Formula, Symmetry, System, Functional, Remark, Result, measured
B4N3As, Pmm2, -, LDA, doubtful: it includes the strain energy of another functional's geometry, formation energy -0.4 eV per atom, -
Sc2Ge2Te5, P-3m1, +1.2% uniaxial strain along [11-20], HSEsol, -, calculated band gap 1.0 eV, -
defect chalcopyrite CdAl₂Te₄, -, +2% [100] uniaxial strain, PBEsol+D3(BJ), -, "energy relative to the unstrained cell 1.245 meV/atom; uniaxial stress, positive in tension 0.686 GPa", -
hexagonal InBNAs, "P6̄m2, no. 187", -, r2SCAN+D3(BJ), -, mean electron effective mass 0.23 electron masses, -
rock-salt CdTe, Fm-3m, +1% biaxial strain in the (001) plane, PBEsol, doubtful, density of states at the Fermi level 0.494 states/eV per atom, -
GeBiSbS4, -, sheet, PBEsol, doubtful, electron affinity 6.0 eV, -
SnSSe, P63mc, +0.75% biaxial strain in the (0001) plane, PBE+D3, -, volume 25 Å³ per atom, -
trigonal ordered Sr₀.₅Ca₀.₅CuSb, "P3̄m1, no. 164", -1% [0001] uniaxial strain, PET-OMat-S (machine-learned potential), -, volume 25 Å³ per atom, -
Ge3Si3N8, Cc, at 10 GPa, r²SCAN, -, volume 11 Å³ per atom, -
orthorhombic ScGe (scandium monogermanide), "Cmcm, no. 63", -, PBE, -, volume 19 Å³ per atom, -
B1 muriate of potash, -, -, GW (G₀W₀@PBE), -, calculated band gap 8.1 eV, band gap = 8.5 eV
rokühnite (H₄FeO₂Cl₂), -, -, PBE, -, volume 14 Å³ per atom, volume = 12.57 Å³/atom (diffraction)
trigonal NaAgCl₂, "P3m1, no. 156", -, PBE, -, volume 23 Å³ per atom, -
cubic perovskite barium titanium oxide, -, -, PET-MAD-S 1.6 (machine-learned potential), -, shear modulus (Hill average) 114.2 GPa; Young's modulus (Hill average) 279.6 GPa; elastic constant C11 301.0 GPa; elastic constant C12 103.0 GPa; elastic constant C44 125.6 GPa; Poisson's ratio (Hill average) 0.224, "Young's modulus = 120 GPa (cubic, ceramic, above Tc), C11 = 214 GPa (cubic), C12 = 140 GPa (cubic), C44 = 119 GPa (cubic); BaTiO3 (P4mm): shear modulus = 38 GPa (ceramic, 298 K, about 99% dense, ultrasonic), Poisson's ratio = 0.34 (ceramic, 298 K, about 99% dense, ultrasonic)"
dhcp aluminium, -, +2% (0001) biaxial strain, revPBE, without LO-TO splitting, highest zone-center phonon frequency 320 cm⁻¹, -
WTiS4, Imma, at 10 GPa, r²SCAN, -, volume 17 Å³ per atom, -
FeI2, -, sheet, LDA, -, net magnetic moment 1.3 μB per atom, -
TiNb3Rh6Al2, P-3m1, -, PET-OMat-S (machine-learned potential), -, formation energy -0.6 eV per atom, -
tetragonal YScGe, "I4/mmm, no. 139", -, PBE, -, lattice constant a 4.252 Å; lattice constant c 15.51 Å; density 4.889 g/cm³; mean distance to the nearest neighbour 2.953 Å, -
trigonal ordered WReS₀.₅Se₃.₅, "P3m1, no. 156", -, PET-MAD-S 1.6 (machine-learned potential), doubtful: it includes the strain energy of another functional's geometry, formation energy -0.4 eV per atom, -
orthorhombic MnFe₂Co₂, "Fmmm, no. 69", +0.75% (001) biaxial strain, MEAM (force field), doubtful: it relaxed to a cell whose proportions differ from the given one's by over 8%, "energy relative to the unstrained cell 1.121 meV/atom; mean in-plane stress, positive in tension 2.057 GPa", -
CuPt-ordered GaP₀.₅As₀.₅, -, -, PBEsol, -, bulk modulus 77 GPa, -
rhombohedral ZrSeTe, "R3m, no. 160", keeping the MoSeTe lattice, PBE, -, density of states within about 0.2 eV of the Fermi level 0.838 states/eV per atom; mean Fermi velocity 3.267 10⁵ m/s, -
Mn2Co2N, P4/mmm, +1% biaxial strain in the (110) plane, PBEsol, -, lattice constant a 3.723 Å; lattice constant c 3.695 Å; density 7.840 g/cm³; mean distance to the nearest neighbour 2.006 Å; shortest distance from Co to its first shell of neighbours 1.847 Å; longest distance from Co to its first shell of neighbours 2.653 Å, -